Within r²SCAN, orthorhombic diholmium trisulfide [Pnma, No. 62] (remark: without LO-TO splitting) is found to have an ω_max(Γ) of 348 1/cm. chalcopyrite In0.5Ga0.5As was studied in r2SCAN+rVV10 (remark: without LO-TO splitting), where its ω_max(Γ) equals 262 1/cm. rhombohedral AgCrTe2 [R3m, No. 160] was studied in r2SCAN+rVV10 (remark: without LO-TO splitting), where its ω_max(Γ) equals 237 1/cm. monoclinic CaCuGeO4·H2O [P21/c, No. 14] was studied in r²SCAN (remark: without LO-TO splitting), where its ω_max(Γ) equals 3336 1/cm. V2(SO4)3 [C2/c] was studied in r2SCAN+U (remark: without LO-TO splitting), where its ω_max(Γ) equals 1375 1/cm. Li2CeBr6 [P-31m] was studied in r2SCAN+rVV10 (remark: without LO-TO splitting), where its ω_max(Γ) equals 256 1/cm. Within r2SCAN+U, orthorhombic Ba2La2Mn4O11 [Cmmm, No. 65] (remark: without LO-TO splitting) is found to have an ω_max(Γ) of 623 1/cm. orthorhombic calcium indium oxide [Pnma, No. 62] was studied in r²SCAN (remark: without LO-TO splitting), where its ω_max(Γ) equals 656 1/cm. monoclinic Sm2NiMnO6 [P21/c, No. 14] was studied in r2SCAN+U (remark: without LO-TO splitting), where its ω_max(Γ) equals 647 1/cm. When Sm2NiMnO6 (P21/c) is measured, the highest zone-centre phonon is 641 cm⁻¹ (nanostructure, Raman). Within r²SCAN, Tl2Sr(SeO4)2 [R-3m] (remark: has imaginary modes; without LO-TO splitting) is found to have an ω_max(Γ) of 871 1/cm. Within r2SCAN+U, rhombohedral Sr3CoInO6 [R-3c, No. 167] (remark: without LO-TO splitting) is found to have an ω_max(Γ) of 585 1/cm. Within r²SCAN, Ba2CuHgO4 [P4/mmm] (remark: without LO-TO splitting) is found to have an ω_max(Γ) of 620 1/cm.